We ran HSE06 on Rh$_3$Ag$_2$Sb (P$\bar{3}$m1) and found that its D(E) averaged from about 0.2 eV below to about 0.2 eV above E$_F$ is 0.541 states/eV per atom.

When AgCu$_2$I$_4$ (P$\bar{4}$2m) (under biaxial strain of -1.2% in the (001) plane) is calculated with GFN1-xTB (tight binding), the V/N is 33 Å3/atom.

We ran HISS on RaS$_2$ (C2/c) (under biaxial strain of -1.6% in the (001) plane) and found that its calculated energy band gap is 3.4 eV.

We ran HISS on Ta3Hg (Pm-3n) and found that its D(E) averaged from about 0.2 eV below to about 0.2 eV above E$_F$ is 1.205 states/eV per atom.

We ran HSE06 on Be$_3$ZnSe$_4$ (Amm2) and found that its calculated lowest direct band-gap energy E$_{dir}$ is 3.344 eV.

When CaRuPb$_2$O$_6$ (R$\bar{3}$) is calculated with HSE06, the V/N is 14 Å3/atom.

When Cs$_2$Pt$_3$Se$_4$ (Fmmm) is calculated with r2SCAN, the static relative permittivity is 9.

We ran r2SCAN on HfRu$_2$In (P4/mmm) and found that its D(E) averaged from about 0.2 eV below to about 0.2 eV above E$_F$ is 0.531 states/eV per atom, its average Fermi velocity is 4.469 10⁵ m/s, its free-carrier plasma energy averaged over all directions is 4.669 eV, its Drude plasma frequency for light polarized in the basal plane is 4.212 eV, its c-axis unscreened plasma energy is 5.471 eV and its product of resistivity and electron mean free path, averaged over directions is 12.40 10⁻¹⁶ Ω m².

When trigonal YMn2O6 (P-31m, no. 162) is calculated with PBEsol+SOC, the net spin moment is 0.6 Bohr magnetons per atom.

We ran r²SCAN+SOC on BaAgGaGe$_2$ (I$\bar{4}$m2) and found that its D(E) averaged from about 0.2 eV below to about 0.2 eV above E$_F$ is 0.261 states/eV per atom.

We ran r2SCAN on MgTlSbCl$_6$ (P312) (remark: without LO-TO splitting) and found that its highest Γ-point phonon frequency is 280 1/cm.

When ReTiB$_2$ (Amm2) is calculated with r²SCAN+rVV10, the ΔE$_f$ is -0.8 eV/atom.

We ran r2SCAN on Na2LiIrBr6 (P-3m1) and found that its ΔE$_f$ is -1.2 eV/atom.

We ran HSE06 on Al$_2$B$_4$N$_3$P$_3$ (C222) (ε_[100] = +3%, uniaxial) and found that its calculated lowest direct band-gap energy E$_{dir}$ is 1.459 eV.

We ran LDA on ZrTiSe$_2$S$_2$ (P2/m) and found that its V/N is 20 Å3/atom.

We ran MACE-MPA-0 (machine-learned potential) on Zr$_4$In$_2$BO (P$\bar{3}$m1) and found that its V/N is 18 Å3/atom.

When NbTi$_2$MoB$_4$ (Amm2) is calculated with r2SCAN, the ρ(300 K) is 17 uOhm cm.

We ran rev-vdW-DF2 on NbS$_2$ (C2/m) and found that its V/N is 19 Å3/atom.

When GeSiC$_2$ (R3m) (at a pressure of 10 GPa) is calculated with PBEsol, the V/N is 11 Å3/atom.

We ran PBEsol on Al2WMo (P4mm) and found that its ρ(300 K) is 15 uOhm cm.

When Rb$_3$ScAl$_2$Sb$_3$H$_3$ (R3) is calculated with r²SCAN0, the calculated energy band gap is 3.2 eV.

When VNi$_5$ (P4/mmm) is calculated with r²SCAN+SOC, the calculated energy band gap is 0.0 eV.

When ZrNbRu$_2$ (P4/mmm) is calculated with PET-OMat-S (machine-learned potential), the V/N is 17 Å3/atom.

We ran r2SCAN on GdCuO$_2$ (P6$_3$/mmc) (under biaxial strain of -1% in the (0001) plane) (remark: without LO-TO splitting) and found that its highest Γ-point phonon frequency is 728 1/cm.

When Rb2AgInI4 (P2/m) is calculated with r2SCAN (remark: without LO-TO splitting), the highest Γ-point phonon frequency is 100 1/cm.

When Ta$_3$MoW$_2$B$_6$ (C2) is calculated with r²SCAN+SOC, the D(E) averaged from about 0.4 eV below to about 0.4 eV above E$_F$ is 0.324 states/eV per atom and the mixing enthalpy with respect to Amm2 TaMoB$_2$ and Amm2 TaWB$_2$ is -1.575 meV/atom.

When CdZn$_3$O$_4$ (P$\bar{4}$m2) is calculated with HSE06, the calculated energy band gap is 1.8 eV. Experimentally, CdZn3O4 (alloy, P63mc) has a band gap of 2.46 eV (film, near-band-edge luminescence).

When Zr$_6$PtAl$_2$ (P$\bar{6}$2m) is calculated with vdW-DF3-opt2, the ΔE$_f$ is -0.5 eV/atom.

We ran evGW0@r²SCAN on K2Mg2PSb (P4mm) and found that its calculated lowest direct band-gap energy E$_{dir}$ is 2.344 eV.

When LiCa$_4$Ga$_3$N$_6$ (Im$\bar{3}$m) is calculated with SCAN+rVV10, the directionally averaged hole effective mass (harmonic mean) is 0.760 m₀.

When AgScS2 (P3m1) is calculated with PBEsol, the directionally averaged hole effective mass (harmonic mean) is 0.433 m₀, the isotropic shear modulus μ (Hill approximation) is 20.66 GPa, the Young's modulus (Voigt–Reuss–Hill average) is 57.07 GPa, the elastic stiffness c11 is 114.1 GPa and the elastic stiffness c12 is 54.36 GPa.

When InAl3As4 (P-43m) (+1.6% uniaxial strain along [001]) is calculated with PET-MAD-S 1.6 (machine-learned potential), the V/N is 24 Å3/atom.